Calculated properties

KLaO2 (P63/mmc) by DFT-PBE => density ρ 4.57 g/cm3, signed distance to the hull of all other phases (positive above) 9 meV per atom, E_coh 5.46 eV atom⁻¹; vs measured: KLaO2 (α-NaFeO2 type, R-3m): density = 4.72 g/cm³ (X-ray density)
MgCm2TiO6 (R-3) by DFT (r2SCAN) => density ρ 9.37 g/cm3, signed distance to the hull of all other phases (positive above) 13 meV per atom, E_coh 6.51 eV atom⁻¹
CePtIn2 (Cmcm) by DFT (r2SCAN) => maximum magnetic moment on an individual atom 1.06 Bohr magnetons, Js 0.16 T, magnitude of the spin polarization at the Fermi level 14 %, energy by which FM order is favored over the best competing order 6 meV per magnetic atom
Ba2Be2O(BO3)2 (P312) by DFT (r2SCAN) => magnetic moment per atom 0.0 μ_B/atom
NbCoC (Pnma) by DFT (r2SCAN) => formation energy from the elements -0.2 eV atom⁻¹
Na5TaO5 (C2/c) by r²SCAN+rVV10 => modulus of rigidity 32 GPa, Young's modulus E 81 GPa
Sn2(PO4)Cl (Ama2) by r²SCAN+rVV10 => formation energy from the elements -1.9 eV atom⁻¹
Co4Be3P (P1) by DFT (r2SCAN) => computed band gap Eg 0.0 eV
NaVN2 (Cmce) by hybrid DFT (HSE06) => computed band gap Eg 1.8 eV
cubic rubidium hexafluoromanganate(IV) by the calculation of magnetocrystalline anisotropy (cubic symmetry alone, to second order) => K (self-consistent r2SCAN+SOC) 0.00 MJ/m³, magnetocrystalline anisotropy energy (MAE) per magnetic atom from self-consistent r²SCAN calculations 0.000 meV, μ0H_a (r2SCAN, self-consistent) 0.0 T, self-consistent r2SCAN energy-product limit 0 kJ/m³, magnetic hardness parameter κ (self-consistent r2SCAN) 0.00
Sr2SnS4 (Ama2) by DFT (r2SCAN) => ε_elec from r2SCAN 4.82
NaAgTe (P-6m2) by hybrid DFT (HSE06) => computed band gap Eg 0.7 eV
Ba2TiOF6 (Cc) by DFT-PBE => magnetic moment per atom 0.0 μ_B/atom
Li2MoNF5 (P-1) by DFT (r2SCAN) => energy by which FM order is favored over the best competing order -63 meV per magnetic atom
YGa2 (P6/mmm) by DFT (r2SCAN) => formation energy from the elements -0.8 eV atom⁻¹; vs measured: formation enthalpy = -0.706 eV per atom (give or take 0.024, by direct synthesis calorimetry)
CeRh3B2 (P6/mmm) by DFT-PBE => mean atomic volume 13 Å³ per atom; vs measured: volume = 13.46 Å³/atom (diffraction)